{"formula": "BiLa₄Mg₄Sb₃O₂", "sg": "Amm2, No. 38", "xc": "DFT (r2SCAN)", "cell volume per atom [A^3/atom]": 24}
{"formula": "Ni₂PdPtMn₂", "sg": "P4/mmm, No. 123", "case": "at 6 GPa", "xc": "MACE-MPA-0 (machine-learned potential)", "cell volume per atom [A^3/atom]": 13}
{"formula": "ThSi2-type YSi₂", "xc": "SevenNet-l3i5 (machine-learned potential)", "cell volume per atom [A^3/atom]": 19, "observed": "YSi2 (P6/mmm): volume 17.53 Å³/atom (diffraction)"}
{"formula": "EuAu", "sg": "Cmcm", "xc": "PET-OMat-S (machine-learned potential)", "cell volume per atom [A^3/atom]": 28}
{"formula": "HgPb₃Te₄", "sg": "P1̄, No. 2", "case": "C2/m order", "xc": "DFT (PBEsol)", "cell volume per atom [A^3/atom]": 32}
{"formula": "NiO", "sg": "R-3m", "case": "-0.75% uniaxial strain along [1-100]", "xc": "PET-OMat-S (machine-learned potential)", "cell volume per atom [A^3/atom]": 9, "observed": "unstrained NiO (Fm-3m): volume 9.11 Å³/atom (diffraction)"}
{"formula": "V₂W₂S₅Te₃", "sg": "Pm, No. 6", "case": "-0.75% biaxial strain in the (100) plane", "xc": "rev-vdW-DF2", "cell volume per atom [A^3/atom]": 21}
{"formula": "Ni₂CoSi₃", "sg": "P4/mmm, No. 123", "xc": "SevenNet-0 (machine-learned potential)", "remark": "doubtful: it relaxed to a cell whose proportions differ from the given one's by over 8%", "cell volume per atom [A^3/atom]": 11}
{"formula": "Sn₂ZrHf₂S₁₀", "sg": "P3̄m1, No. 164", "xc": "rev-vdW-DF2", "cell volume per atom [A^3/atom]": 22}
{"formula": "CuCa₂Ge₂", "sg": "C2/m, No. 12", "xc": "MACE-MPA-0 (machine-learned potential)", "cell volume per atom [A^3/atom]": 22}
{"formula": "NbTiSe", "sg": "P4/nmm, No. 129", "xc": "r2SCAN+D3(BJ)", "cell volume per atom [A^3/atom]": 18}
{"formula": "TiNiO₃", "sg": "R32, No. 155", "case": "-3% biaxial strain in the (0001) plane", "xc": "SevenNet-l3i5 (machine-learned potential)", "remark": "not the ground state", "cell volume per atom [A^3/atom]": 10, "observed": "unstrained TiNiO3 (R-3): volume 10.08 Å³/atom (diffraction)"}
{"formula": "Pt3In", "sg": "I4/mmm", "case": "+0.8% uniaxial strain along [110]", "xc": "DFT (LDA)", "cell volume per atom [A^3/atom]": 16, "observed": "unstrained Pt3In (Pm-3m): volume 15.86 Å³/atom (diffraction)"}
{"formula": "TiSiO₄", "sg": "Pmmm, No. 47", "case": "-2% biaxial strain in the (001) plane", "xc": "DFT (PBEsol)", "cell volume per atom [A^3/atom]": 9}
{"formula": "AlIn₅Sb₆", "sg": "C222, No. 21", "xc": "DFT (r2SCAN)", "cell volume per atom [A^3/atom]": 34}
{"formula": "CaPdO3", "sg": "P63/mmc", "case": "at 4 GPa", "xc": "r2SCAN-L", "cell volume per atom [A^3/atom]": 12}
{"formula": "MoNbS₄", "sg": "P3̄m1, No. 164", "xc": "r2SCAN+rVV10", "cell volume per atom [A^3/atom]": 19}
{"formula": "BeCu2PbTe4", "sg": "Fmm2", "xc": "DFT (PBEsol)", "cell volume per atom [A^3/atom]": 27}
{"formula": "AlCo₂Ta", "sg": "Fm3̄m, No. 225", "xc": "DFT (PBEsol)", "cell volume per atom [A^3/atom]": 13}
{"formula": "TiScSrBaO₆", "sg": "F4̄3m, No. 216", "xc": "hybrid DFT (HSE06)", "cell volume per atom [A^3/atom]": 13}
{"formula": "BiInSe₂", "sg": "R3m, No. 160", "case": "+0.5% uniaxial strain along [1-100]", "xc": "r2SCAN+rVV10", "cell volume per atom [A^3/atom]": 29}
{"formula": "MoP₂", "sg": "Cmc2₁, No. 36", "xc": "DFT (r2SCAN)", "cell volume per atom [A^3/atom]": 15}
{"formula": "CuIr₈", "sg": "I4/mmm, No. 139", "xc": "HSE12", "cell volume per atom [A^3/atom]": 14}
{"formula": "Cu2GeS3", "sg": "Imm2", "case": "at 2.5 GPa", "xc": "DFT (r2SCAN)", "cell volume per atom [A^3/atom]": 18}
{"formula": "RuRh", "sg": "P-3m1", "case": "+1% uniaxial strain along [11-20]", "xc": "MACE-MPA-0 (machine-learned potential)", "cell volume per atom [A^3/atom]": 14}
{"formula": "ZrP₂O₆F₂", "sg": "P3̄m1, No. 164", "xc": "r2SCAN+D3(BJ)", "cell volume per atom [A^3/atom]": 13}
{"formula": "Mg5PbSSe5", "sg": "R3", "xc": "PET-MAD-S 1.6 (machine-learned potential)", "cell volume per atom [A^3/atom]": 27}
{"formula": "Mg4NiPtS8", "sg": "C2/m", "case": "-0.8% uniaxial strain along [100]", "xc": "PET-OMAD-S (machine-learned potential)", "cell volume per atom [A^3/atom]": 19}
{"formula": "ZnHg₄SeTe₄", "sg": "R3m, No. 160", "case": "+1% uniaxial strain along [0001]", "xc": "PET-OMat-S (machine-learned potential)", "cell volume per atom [A^3/atom]": 34}
{"formula": "CoAgNi6", "sg": "P2/m", "xc": "SevenNet-l3i5 (machine-learned potential)", "cell volume per atom [A^3/atom]": 12}
{"formula": "AlPt₂", "sg": "Pmma, No. 51", "xc": "DFT (PBEsol)", "cell volume per atom [A^3/atom]": 14}
{"formula": "GaIn₅N₃As₃", "sg": "P3m1, No. 156", "xc": "DFT (PBEsol)", "cell volume per atom [A^3/atom]": 17}